Simulation summary

Formula  Space group  Case  Theory  Remark  Result  experiment
ordered RuGe0.75Si0.25  R3  +2% isotropic strain within the (11-20) plane  optB88-vdW  -  calculated band gap Eg 0.00 eV  -
AlScYN3  Amm2  8 GPa  DFT (r2SCAN)  -  volume per atom 11.5 Å^3/atom  -
Pb2W  P6222  -1% isotropic strain within the (0001) plane  DFT (PBEsol)  -  a-axis lattice constant 5.405 Å; unit-cell parameter c 7.618 Å; calculated density 15.46 g/cm^3; mean nearest-neighbour distance 2.970 Å; shortest center-to-vertex distance in the Pb coordination polyhedron 2.970 Å; longest Pb–neighbour distance in the first coordination sphere 3.760 Å  -
TaNbN2  P3m1  -  AM05  -  electronic density of states near the Fermi level (within about 0.4 eV) 0.193 states/eV per atom  -
CoCs3Br5  I4/mcm  +1% isotropic strain within the (001) plane  DFT (PBE)  -  magnetic moment per atom 0.33 μB per atom  -
Ti2PbSrO6  Pmm2  -  DFT (PBE)  -  hole effective mass (harmonic mean over directions) 0.931 m_0  -
Cd7HgS6Te2  P3m1  +2% isotropic strain within the (0001) plane  WC  -  calculated band gap Eg 0.00 eV  -
anti-CdI2-type Ta2C  -  15 GPa  PET-MAD-S 1.6 (machine-learned potential)  -  volume per atom 13.0 Å^3/atom  Ta2C (P-3m1) at ambient pressure: volume 13.77 Å³/atom (293 K, diffraction)
Heusler MnCo2Si  -  -  PET-OMat-S (machine-learned potential)  -  GH 96.44 GPa; Young's modulus (Voigt–Reuss–Hill average) 250.7 GPa; elastic stiffness constant C11 280.1 GPa; elastic stiffness constant C12 173.3 GPa; elastic stiffness constant C44 143.2 GPa; isotropic Poisson ratio (VRH) 0.300  -
GaNaTe2  I4/mcm  -  DFT (PBEsol)  -  calculated density 5.230 g/cm^3; mean nearest-neighbour distance 2.832 Å; a-axis lattice constant 8.093 Å; unit-cell parameter c 6.747 Å; mean bond length between the Ga site and its 4 nearest neighbours 2.652 Å  a = 8.22 Å
W2Ta3C5  R-3m  +1.8% shear deformation between [1-100] and [11-20]  PET-OMat-S (machine-learned potential)  -  E_strain 1.896 meV/atom; shear stress 3.053 GPa  -
ordered In2S1.5Se1.5  R32  -3.6% biaxial strain parallel to (10-10), zero out-of-plane strain  r²SCANh  doubtful: the step to a band edge, which was taken from another method's bands, may not hold here  calculated band gap Eg 0.87 eV  -
ordered InSe0.75S0.25  P3m1  -  DFT (LDA)  -  bulk modulus 34 GPa  -
Al3TiO6  R3  -  MACE-MPA-0 (machine-learned potential)  -  elastic stiffness constant C44 99.53 GPa; isotropic Poisson ratio (VRH) 0.280; longitudinal acoustic velocity (polycrystalline average) 9.441 km/s; S-wave velocity of the polycrystalline material 5.218 km/s; Debye temperature (elastic) 827.0 K  -
NiPtCoMn  Pmmm  -1.5% isotropic strain within the (001) plane  DFT (PBEsol)  -  longest Pt–neighbour distance in the first coordination sphere 2.573 Å; ε⊥ (normal to the (001) plane) 1.441 %  -
Sn  Ia-3  -  DFT (PBE)  -  calculated density 5.971 g/cm^3; mean nearest-neighbour distance 2.876 Å; a-axis lattice constant 8.083 Å; mean bond length between the Sn site and its 4 nearest neighbours 2.896 Å  Sn (β, I41/amd): density 7298.4 kg/m³ (288 K)